DFT results

| Compound | Space group | Case | Functional | Result | lab value |
|---|---|---|---|---|---|
| BiO2 | C2/c | - | HSE06 | calculated E_gap 2.35 eV | optical gap = 2.0 eV (monoclinic, powder, UV-Vis diffuse reflectance) |
| BaHf(BO3)2 | R-3c | - | r2SCAN, of the electrons alone, at long wavelengths | refractive index n 1.787; birefringence Δn 0.129 | - |
| orthorhombic Ba3LuSb2O9 | Immm | gap: G0W0, wavelength: 285, thickness: 500 | r2SCAN with independent particles and G0W0's gap | difference in optical absorption threshold between polarizations 0.55 eV; α(285 nm) 35.39 per μm; electronic contribution to the relative permittivity at the independent-particle level 4.20; Abbe's number 21.1 | - |
| NaNiSe | P4/nmm | - | r2SCAN | visible light transmittance of a film 200 nm thick 0.0 % | - |
| RbZn(CO3)F | P-6 | - | r2SCAN | E_f -1.99 eV atom⁻¹ | - |
| trigonal CsY2S3 | P-3m1 | - | r2SCAN | calculated E_gap 0.00 eV | - |
| tetragonal LiY2CBi | P4/mmm | - | r2SCAN | average volume per atom 21.3 Å³/atom | - |
| hexagonal KHgAs | P63/mmc | - | r2SCAN+rVV10 | average volume per atom 28.9 Å³/atom | volume = 29.24 Å³/atom (diffraction) |
| trigonal InSe | P3m1 | - | r2SCAN+rVV10 | total magnetic moment per atom 0.00 Bohr magnetons per atom | - |
| rhombohedral (HF)3(NF3) | R3 | - | HSE06 | calculated E_gap 9.35 eV | - |
| monoclinic Ba2EuS7 | C2 | - | LDA | TDDFT absorption depth at 30.4 nm 68.4 nm; TDDFT absorption depth at 58.4 nm 9.9 nm; R(30.4 nm) from TDDFT 0.50 %; R(58.4 nm) from TDDFT 11.1 %; absorption length ratio L_abs(30.4 nm)/L_abs(58.4 nm) 6.9 | - |
| ThTe4 | P4/nmm | - | rev-vdW-DF2 | total magnetic moment per atom 0.00 Bohr magnetons per atom | - |